Q: What does PET-OMat-S (machine-learned potential) give for the Ti-Pt-Cu compound Ti<sub>2</sub>PtCu (space group P4/mmm)?
A: The second-order elastic constant C<sub>44</sub> is 60.51 GPa and the isotropic Poisson ratio (VRH) is 0.403.

Task: estimate the r2SCAN+rVV10 result for ScBN<sub>2</sub> (space group Pmm2) (on the lattice of AlBN2).
Answer: mean NN distance 1.506 angstrom and mean bond length between the Sc site and its 3 nearest neighbours 1.842 angstrom

Task: estimate the r2SCAN result for the Ta-Ti-Re compound TaTiRe<sub>2</sub> (space group P2/m) (-1.5% biaxial strain in the (001) plane, other dimensions held).
Answer: DOS within ~0.2 eV of E<sub>F</sub> 0.453 states/eV per atom

Q: What does PET-OMat-S (machine-learned potential) give for trichromium silicide (space group Pm-3n)?
A: The V/N is 11.5 A^3/atom.
Experimentally, it has a volume of 11.81 Å³/atom (diffraction).

Q: What does PBE give for B<sub>3</sub>Al<sub>2</sub>Sb<sub>5</sub> (space group C2)?
A: The ε(0) is 14.3.

Task: estimate the r2SCAN result for C15 ScIr2 (space group Fd-3m).
Answer: V/N 16.7 A^3/atom
Measurements on ScIr2 (Fd-3m) find a volume of 16.53 Å³/atom (diffraction).

Task: estimate the PBE result for Cr2HfZrN4 (space group Cmmm) (-4.5% biaxial strain in the (001) plane).
Answer: V/N 10.1 A^3/atom

Task: estimate the RPBE result for WTaS<sub>4</sub> (tungsten tantalum sulfide) (space group P-3m1) (remark: doubtful: it includes the strain energy of another functional's geometry).
Answer: formation energy from the elements -0.80 eV atom⁻¹

Task: estimate the PBEsol result for Y2CoNiO6 (space group P4mm).
Answer: crystal density 6.269 g/cm3, mean NN distance 1.949 angstrom, lattice parameter a 3.658 angstrom, length of lattice vector c 7.749 angstrom and average first-shell bond length around the Y site 2.433 angstrom

Q: What does PET-OMAD-S+D3(BJ) (machine-learned potential) give for rock-salt cadmium sulphide (space group Fm-3m) (started as Pmmn)?
A: The V/N is 19.0 A^3/atom.
Experimentally, CdS (F-43m) has a volume of 24.81 Å³/atom (diffraction).

Task: estimate the PET-OMat-S (machine-learned potential) result for RuCoSi4 (space group R-3m).
Answer: second-order elastic constant C<sub>44</sub> 67.83 GPa

Q: What does r2SCAN give for Hf2SnGeO8 (space group P2) (remark: doubtful)?
A: The harmonic average of the effective mass of holes over crystal directions is 3.425 mₑ.